Calculated properties

G-phase Ti₆Ni₇Al₁₆ | r2SCAN meta-GGA | V/N: 14 Å³ per atom
Cd1 Li2 Se4 Sn1 (space group Pmn2₁) | r2SCAN+rVV10 | V/N: 26 Å³ per atom [expt.: Cd1 Li2 Se4 Sn1 (Pna21): volume = 25.80 Å³/atom (293 K, diffraction)]
Ca1 Se8 V4 (space group F4̄3m) | r2SCAN meta-GGA | V/N: 23 Å³ per atom
Ge3N4 (space group P31c) | r2SCAN meta-GGA | V/N: 12 Å³ per atom
MnP-type CrP | DFT (PBEsol) | V/N: 12 Å³ per atom [expt.: volume = 12.47 Å³/atom (diffraction)]
SrBi2Ta2O9 (space group I4/mmm) | HSE06 hybrid DFT | V/N: 13 Å³ per atom [expt.: volume = 13.85 Å³/atom (diffraction)]
La2SnO (space group P4/nmm) | HSE06 hybrid DFT | V/N: 31 Å³ per atom
B1 Ir1 Pt1 (space group Fdd2) | r2SCAN meta-GGA | V/N: 12 Å³ per atom
Cd1 Cu2 Se4 Si1 (space group I4̄2m) | r2SCAN+rVV10 | V/N: 22 Å³ per atom
La3 Rh1 Sn1 (space group Pnma) | r2SCAN meta-GGA | V/N: 31 Å³ per atom
Cu2 Ge1 Hg1 Se2 Te2 (space group C2) | HSE06 hybrid DFT | V/N: 26 Å³ per atom
Fe7Al3 (space group R-3m) | r2SCAN meta-GGA | V/N: 12 Å³ per atom
In3 P1 S3 (space group Cm) | r2SCAN+rVV10 | V/N: 26 Å³ per atom
Cu1 Ru4 Ta3 (space group Im3̄m) | r2SCAN meta-GGA | V/N: 15 Å³ per atom
Sr2OSe (space group Pmmn) | HSE06 hybrid DFT | V/N: 25 Å³ per atom
Mg1 Nb1 Sc1 (space group P4/nmm) | r2SCAN meta-GGA | V/N: 22 Å³ per atom
alumotantite (AlTaO₄) | r2SCAN+rVV10 | V/N: 10 Å³ per atom [expt.: volume = 10.06 Å³/atom (diffraction)]
MgHgSi2P4 (space group I-4) | r2SCAN+rVV10 | V/N: 21 Å³ per atom
Ni7 Ta1 (space group I4/mmm) | r2SCAN meta-GGA | V/N: 11 Å³ per atom
In6S7 (space group P21/m) | r2SCAN+rVV10 | V/N: 23 Å³ per atom [expt.: volume = 22.86 Å³/atom (diffraction)]
As1 Er3 S2 (space group P3̄m1) | r2SCAN meta-GGA | V/N: 21 Å³ per atom
Hf4 K1 Se8 (space group R3̄m) | r2SCAN meta-GGA | V/N: 31 Å³ per atom
Bi1 Mg14 Zn1 (space group P6̄m2) | r2SCAN meta-GGA | V/N: 22 Å³ per atom
Nb3 Sb1 Te3 (space group P6₃/m) | r2SCAN meta-GGA | V/N: 26 Å³ per atom